B2 IrAl [Pm-3m]; RPBE; average volume per atom: 13.9 Å³/atom
CrB-type NiB, 12 GPa; PET-OMat-S (machine-learned potential); average volume per atom: 7.7 Å³/atom; vs experimental value: NiB (Cmcm) at ambient pressure: volume 8.02 Å³/atom (diffraction)